DFT results

Calculations on PbCo4Fe2Si (space group R-3m, #166) with PBE yield a density of states within about 0.2 eV of the Fermi level of 0.630 states/eV per atom, a spin polarisation near the Fermi level of -25.66 % and a largest spin moment on one atom of 2.735 μB.
Calculations on ordered Si0.5Sn0.5 (space group Cm, #8) (-3% uniaxial strain along [010]) with GFN1-xTB (tight binding) yield a volume of 26.5 Å³ per atom.
With SevenNet-0 (machine-learned potential), we obtain for Cu2NiSn (space group Amm2) (-1% biaxial strain in the (001) plane) a volume of 13.7 Å³ per atom. Experiment gives unstrained Cu2NiSn (Fm-3m) a volume of 13.26 Å³/atom (diffraction).
With PBEsol, we obtain for CuNi2Co2 (space group R-3m, #166) an energy of formation of 0.05 eV per atom.